{"formula": "UCu2P2", "sg": "P-3m1", "xc": "PBEsol", "atomic volume [Å^3/atom]": 16.2}
{"formula": "LaScO3", "sg": "P2_1/m", "xc": "HSE06", "atomic volume [Å^3/atom]": 15.9, "experiment": "LaScO3 (Pnma): volume = 13.31 Å³/atom (diffraction)"}
{"formula": "La4PSeS2", "sg": "I-4m2", "xc": "PBEsol", "atomic volume [Å^3/atom]": 25.7}
{"formula": "Li4Zn2SiGeS8", "sg": "C2", "xc": "SevenNet-l3i5 (machine-learned potential)", "atomic volume [Å^3/atom]": 20.2}
{"formula": "La2Zr3Zn2", "sg": "R3m", "xc": "r2SCAN", "atomic volume [Å^3/atom]": 24.8}
{"formula": "As9Se4S2", "sg": "P-1", "xc": "r2SCAN+D3(BJ)", "remark": "doubtful: the cells may differ in a second way, such as a distortion that only some of them made, so their differences needn't come from the stated change", "atomic volume [Å^3/atom]": 21.7}
{"formula": "RbAuBr4", "sg": "P2_1/c", "xc": "PBEsol", "atomic volume [Å^3/atom]": 33.2, "experiment": "volume = 33.87 Å³/atom (diffraction)"}
{"formula": "HfTiCu3", "sg": "P4/nmm", "xc": "r2SCAN", "atomic volume [Å^3/atom]": 14.6}
{"formula": "MoW2Pt12", "sg": "I4/m", "xc": "EAM (force field)", "atomic volume [Å^3/atom]": 15.5}
{"formula": "Hf4TiC5", "sg": "I4/m", "xc": "MACE-MPA-0 (machine-learned potential)", "atomic volume [Å^3/atom]": 12.2}
{"formula": "Ga2Te3Se2", "sg": "C2/m", "xc": "PET-OMAD-S+D3(BJ) (machine-learned potential)", "atomic volume [Å^3/atom]": 25.6}
{"formula": "Zr8Zn2CdInC4", "sg": "Imm2", "xc": "SevenNet-l3i5 (machine-learned potential)", "atomic volume [Å^3/atom]": 17.9}